Simulation summary

compound & space group & measured & functional & volume per atom [Å³ per atom] \\
\hline
C6HBr2N3O6 & C2 & volume = 14.61 Å³/atom (296 K, diffraction) & SevenNet-l3i5+D3(BJ) (machine-learned potential) & 14.4 \\